PdNiGe₂(100) in Pmn2₁, No. 31, 3.6 Å film | RPBE | calculated band gap: 0.0 eV
CdI2-type hafnium(IV) selenide, two-dimensional structure, 1 layer | LDA | cleavage energy: 0.2 J/m²
elemental manganese (Mn) in Fm3̄m, No. 225 | PBE (remark: doubtful) | volume: 11 Å³ per atom [experiment: Mn (I-43m): volume = 12.21 Å³/atom (298 K, diffraction)]
ordered Sn₁.₅Ge₁.₅N₄ in R3̄m, No. 166, point defect Nᵢ (q = 0), 28-atom cell | PBEsol (remark: doubtful: the moment doesn't fit the electron count, so bands are partly filled on this k-mesh) | net spin moment of the cell: 0.727 μB | largest spin moment on one atom: 0.280 μB
Cd10SeSTe8 in Cm | r2SCAN (remark: doubtful: it includes the strain energy of another functional's geometry) | formation energy: -0.6 eV per atom
Ga₄PAs₂Sb in R3m, No. 160, point defect Ge_Sb, 1 in 4 | MACE-MPA-0 (machine-learned potential) | substitution energy: 0.1 eV
ordered Hg₀.₅Zn₀.₅Te in P3m1, No. 156, point defect Cl_Te (next to 1 Hg and 3 Zn), 1 in 18 | SevenNet-0 (machine-learned potential) | substitution energy: -0.6 eV
ordered In₀.₅Ga₀.₅Sb(112̄0) in P3m1, No. 156, 4.5 Å film | PBEsol | mean distance to the nearest neighbour: 2.647 Å | distance between the film's outermost nuclei: 3.022 Å | shortest distance between two atoms: 2.604 Å
W₄Ag in I4/mmm, No. 139 | PBEsol | bulk modulus: 252 GPa
O3-type sodium thiochromite | PBEsol | net magnetic moment: 0.8 μB per atom
RbLi2H3 in P-3m1, Mg substituting for Li, 1 in 8 | r2SCAN | lattice constant a: 3.282 Å | lattice constant c: 8.576 Å | mean distance from the doped site to its 6 nearest neighbours: 2.061 Å
zinc telluride (ZnTe), (110) slab, 4.3 Å film | PBEsol | electron affinity: 3.0 eV [experiment: ZnTe (F-43m): electron affinity = 3.5 eV (300 K)]